compound & space group & system & measured & theory & remark & result \\
\hline
Cd2SSe & R-3m & - & - & PBE+D4 & doubtful & electronic DOS in a window of about ±0.2 eV centered on the Fermi energy 0.107 states/eV per atom \\
NiPdGe₂ & Pmn2₁ & - & - & PET-OMat-S (machine-learned potential) & - & lowest optical-branch frequency at the BZ center (negative for an imaginary mode) 82.77 1/cm \\
PtNiGeSi(100) surface & Pmn2₁ & film thickness 5.3 Å & - & r²SCAN & - & electronic DOS in a window of about ±0.2 eV centered on the Fermi energy 0.420 states/eV per atom \\
SnSi₄C₅ & P3m1 & neutral hydrogen interstitial defect (Hᵢ), 40-atom supercell, elemental reference states & - & PET-MAD-S 1.6 (machine-learned potential) & - & formation energy 1.25 eV \\
Hf₇TiC₅ & Cm & - & - & r²SCAN & - & electronic DOS in a window of about ±0.4 eV centered on the Fermi energy 0.392 states/eV per atom; enthalpy of mixing ΔH_mix from the R3̄m end members Hf₈C₅ and Ti₈C₅ 14.33 meV atom⁻¹ \\
ZrTiGe2Si2 & F222 & (110) surface, 6.6 Å film & - & GGA-PBE & - & calculated band gap 0.00 eV \\
In₄GaAs₂Sb₃(112̄0) surface & R3m & film thickness 4.4 Å & - & r²SCAN & - & electron affinity (EA) 3.66 eV \\
zinc-blende SiGe & F-43m & - & - & GGA-PBEsol & - & Hill-averaged shear modulus GH 57.40 GPa; polycrystalline Young's modulus (Hill) 139.3 GPa; single-crystal elastic constant C11 137.6 GPa; single-crystal elastic constant C12 52.57 GPa; single-crystal elastic constant C44 70.20 GPa; Poisson's ratio (Voigt–Reuss–Hill average) 0.213 \\
Nb₂Si₃C₅ & Cm & neutral silicon vacancy defect (Vac_Si) (site 1 of 2), 30-site supercell & - & r²SCAN & - & average displacement of first-nearest-neighbor atoms away from the defect site 0.336 Å; largest displacement magnitude among host-lattice atoms 0.440 Å \\
Mg₃Zn₂O₅(001) surface & Immm & film thickness 15.1 Å & - & PBE+D2 & doubtful: it includes the strain energy of another functional's geometry & surface energy σ 1.90 J m-2 \\
NaCl-type CaTe & - & - & volume = 31.93 Å³/atom (diffraction) & GGA-PBEsol & - & atomic volume 31.2 A^3/atom \\
Si₂TeS₃ & C2 & - & - & GGA-PBE & - & mh* (harmonic average over directions) 1.799 m0; Hill-averaged shear modulus GH 15.60 GPa; polycrystalline Young's modulus (Hill) 37.69 GPa; highest Gamma-point phonon wavenumber of the calculated cell 505.2 1/cm; enthalpy of mixing ΔH_mix from the I4̄2d end members SiS₂ and SiTe₂ 23.68 meV atom⁻¹; Poisson's ratio (Voigt–Reuss–Hill average) 0.208 \\